DFT results

With r²SCAN, we obtain for AsHPdU in P3m1, No. 156 a maximum local moment m_max of 2.24 Bohr magnetons and a magnitude of the spin polarisation P at the Fermi energy of 73 %.
With r2SCAN+U, we obtain for perovskite CrO3Sc a maximum local moment m_max of 2.36 Bohr magnetons, a Js of 0.00 T and a FM stabilisation energy against the most favourable competing order of -14 meV per magnetic atom. In experiments on it, the ordered moment is 2.7 μB (for Cr, 1.5 K, neutron powder diffraction).
With r2SCAN+U, we obtain for FeO6Sr2W in P4cc, No. 103 a maximum local moment m_max of 3.36 Bohr magnetons, a Js of 0.00 T and a FM stabilisation energy against the most favourable competing order of -46 meV per magnetic atom. In the lab, FeO6Sr2W (P21/c) shows an ordered moment of 3.86 μB (for Fe, 10 K, neutron powder diffraction).
With GGA-PBE, we obtain for CrGd2NaS5 in Cmcm, No. 63 a maximum local moment m_max of 6.85 Bohr magnetons, a Js of 0.64 T and a FM stabilisation energy against the most favourable competing order of -17 meV per magnetic atom.
With r2SCAN+U, we obtain for FeH2NiO4 in Fdd2, No. 43 (remark: the magnetic order is undecided) a maximum local moment m_max of 3.91 Bohr magnetons, a Js of 0.18 T and a FM stabilisation energy against the most favourable competing order of -34 meV per magnetic atom.
With GGA-PBE, we obtain for Mn4Pt3Sb4 in P-43m, No. 215 a maximum local moment m_max of 3.82 Bohr magnetons, a Js of 0.81 T, a magnitude of the spin polarisation P at the Fermi energy of 42 % and a FM stabilisation energy against the most favourable competing order of 89 meV per magnetic atom.
Calculations on FeTiO3 in P-1 with r2SCAN+U yield a maximum local moment m_max of 3.42 Bohr magnetons, a Js of 0.00 T and a FM stabilisation energy against the most favourable competing order of -2 meV per magnetic atom. As measured, FeTiO3 (ilmenite, R-3) has an ordered moment of 4 μB (for Fe).
Calculations on TeTi3 in Fm-3m, No. 225 with r²SCAN yield a maximum local moment m_max of 1.30 Bohr magnetons, a Js of 0.00 T, a magnitude of the spin polarisation P at the Fermi energy of 0.0 % and a FM stabilisation energy against the most favourable competing order of -179 meV per magnetic atom.
Calculations on Mo2O5 in P21/m, No. 11 with r2SCAN+U yield a maximum local moment m_max of 1.50 Bohr magnetons, a Js of 0.00 T and a FM stabilisation energy against the most favourable competing order of -9 meV per magnetic atom.
With r2SCAN+U, we obtain for Cs3NiSiO5 in P21 (remark: the magnetic order is undecided) a maximum local moment m_max of 0.85 Bohr magnetons, a Js of 0.06 T and a FM stabilisation energy against the most favourable competing order of 0.0 meV per magnetic atom.
Calculations on RbMn2CuAs2 in I4/mmm with r2SCAN+rVV10 yield a maximum local moment m_max of 4.04 Bohr magnetons, a Js of 0.00 T and a FM stabilisation energy against the most favourable competing order of -390 meV per magnetic atom.
With r2SCAN+rVV10, we obtain for BrNiO in Pmmn, No. 59 a maximum local moment m_max of 0.98 Bohr magnetons, a Js of 0.24 T, a magnitude of the spin polarisation P at the Fermi energy of 99 % and a FM stabilisation energy against the most favourable competing order of 6 meV per magnetic atom.
Calculations on SrFe2O4 in P2/c with r2SCAN+U yield a maximum local moment m_max of 4.01 Bohr magnetons, a Js of 0.00 T and a FM stabilisation energy against the most favourable competing order of -1 meV per magnetic atom.
With r2SCAN+rVV10, we obtain for F4I2MnSr2 in I4/mmm, No. 139 a maximum local moment m_max of 4.11 Bohr magnetons, a Js of 0.00 T and a FM stabilisation energy against the most favourable competing order of -27 meV per magnetic atom.
Calculations on BaI5Li4 in P4/nmm, No. 129 with r²SCAN yield a maximum local moment m_max of 0.24 Bohr magnetons, a Js of 0.04 T and a FM stabilisation energy against the most favourable competing order of 0.0 meV per magnetic atom.
Calculations on MnOF in Pnma with r2SCAN+U yield a maximum local moment m_max of 3.24 Bohr magnetons, a Js of 0.00 T and a FM stabilisation energy against the most favourable competing order of -12 meV per magnetic atom.